Calculated properties

DFT (LDA) gives ZnO in the wurtzite structure ((0001) film at -1% biaxial strain) (remark: not checked against measurements) a lattice constant a of 3.156 Å and a lattice constant c of 5.206 Å. r2SCAN+rVV10 gives perovskite SrTiO3 with 2 Al for Ti and 1 O vacancy in 8 formula units (lowest arrangement found, stress-free, space group Amm2, pseudocubic axes a ≤ b ≤ c) (remark: not checked against measurements; its symmetry isn't settled) an a of 3.855 Å, a unit cell parameter b of 3.855 Å, a lattice parameter c of 3.897 Å, a formula-unit volume of 57.90 Å^3 and a mean bridging-anion bond angle between neighbouring octahedra of 175.1 deg. DFT-PBEsol predicts that zinc blende AlN with Zn on 25% of the cation sites and V on 12.5% of the cation sites (stress-free, one quasi-random Al30Zn12V6N48 cell) (remark: not checked against measurements) has a lattice constant a of 4.432 Å. DFT-r2SCAN predicts that Cu<sub>4</sub>Zr<sub>3</sub>Si<sub>2</sub> (space group P-62m, hexagonal) has an a of 6.332 Å and a lattice parameter c of 3.987 Å. As measured, it has a = 6.372, c = 3.98 Å (diffraction).